Calculated properties

## HfZr2N3(0 0 1) surface (Immm), 9.6 Å film
DFT-PBEsol results
work function: 2.80 eV

## MoPt2-type VNi2(1 0 0) surface, 6.2 Å film
DFT-PBE results
work function: 4.01 eV

## galena (PbS) (Fm-3m), (110) surface, 10.4 Å film
DFT (LDA) results
work function: 4.39 eV
observed: PbS (Fm-3m): work function = 4.8 eV

## SnSi2CGe2(1 0 0) surface (Imm2), 5.8 Å film
DFT-PBEsol results
work function: 4.79 eV

## 2H-TaS2 (P6_3/mmc), freestanding sheet, 5 layers
PBE+D3(BJ) results
work function: 5.93 eV
observed: TaS2 (P63/mmc): work function = 5.6 eV

## beta-Sn(1 0 0) surface (I4_1/amd), 11.9 Å film
DFT-PBE results
work function: 4.08 eV
observed: work function = 4.4 eV ((100) face)

## Nb (Im-3m), (110) surface, 13.8 Å film
optB86b-vdW results
work function: 4.70 eV
observed: work function = 4.63 eV ((110) face)

## HfZrO4(0 1 0) surface (Cmmm), 3.5 Å film
DFT-PBE results
work function: 5.73 eV

## WMo4(1 1 0) surface (I4/m), 9.9 Å film
DFT (LDA) results
work function: 4.17 eV

## TaWGe2Si2, thin film exposing the (100) face, about 8 Å thick (on the ordered crystal's own axes), with C for the outermost Ge
RPBE results
work function: 4.42 eV

## t-Te(0001) surface, 7.9 Å film
DFT-PBE results
work function: 4.60 eV
observed: Te (P3121): work function = 4.95 eV

## MgSc2Ga2(1 0 0) surface (P4/mbm), 7.2 Å film
DFT-r2SCAN results
work function: 3.68 eV

## LaCu2Si2 (I4/mmm), (100) surface, 6.2 Å film
rSCAN results
work function: 3.99 eV

## ScSbSeTe2 (R3m), freestanding sheet, 3 layers
PBE+D3(BJ) results
remark: doubtful
work function: 5.64 eV

## AlCu(11-20) surface (R-3m), 5.6 Å film
DFT (LDA) results
work function: 4.10 eV

## CaPd2Ge2 (I4/mmm), (100) surface, 8.5 Å film
MS2 results
work function: 4.10 eV

## B2 CoAl(1 1 0) surface (Pm-3m), 10.1 Å film
DFT-PBEsol results
work function: 4.87 eV

## VO2(R), (1 0 0) face, 9.1 Å film
DFT-PBEsol results
work function: 5.70 eV
observed: VO2 (P21/c): work function = 4.81 eV

## Li9Al4(1 0 0) surface (P-1), 8.7 Å film
DFT-PBE results
work function: 3.53 eV

## WAs2 (C2/m), (100) surface, 16.0 Å film
DFT-PBE results
work function: 4.61 eV

## MoReS4, neutral S vacancy (next to 1 Mo and 2 Re) in a sheet, 36-atom cell
DFT (LDA) results
remark: doubtful
work function: 4.56 eV

## Ni2GeSi(1 1 0) surface (Pmm2), 9.1 Å film
DFT-PBEsol results
work function: 4.61 eV

## TiTaO4(0 1 0) surface (Cmmm), 6.7 Å film
r2SCAN+rVV10 results
work function: 3.90 eV

## Si2CGe(11-20) surface (P3m1), 5.2 Å film
optB88-vdW results
work function: 5.13 eV

## InAlN2(11-20) surface (R-3m), 7.7 Å film
DFT (LDA) results
work function: 4.65 eV

## C49 ZrSi2(0 0 1) surface, 7.3 Å film
DFT-PBEsol results
work function: 4.33 eV
observed: ZrSi2 (Cmcm): work function = 3.95 eV

## Na3Bi (Fm-3m), (110) surface, 16.1 Å film
PBEsol+D3(BJ) results
work function: 3.36 eV

## CoNi2Cu(1 1 0) surface (P4mm), 7.1 Å film
DFT-PBE results
work function: 4.72 eV

## alpha-YC2(1 0 0) surface, 7.2 Å film
DFT-r2SCAN results
work function: 3.12 eV

## YGaSe3 (P3m1), sheet, 2 layers
DFT (LDA) results
remark: doubtful
work function: 6.66 eV

## Heusler MnNi2Ge(1 1 0) surface (Fm-3m), 6.2 Å film
DFT-PBE results
work function: 4.55 eV

## Sr2N(11-20) surface (R-3m), 9.5 Å film
DFT-r2SCAN results
work function: 2.18 eV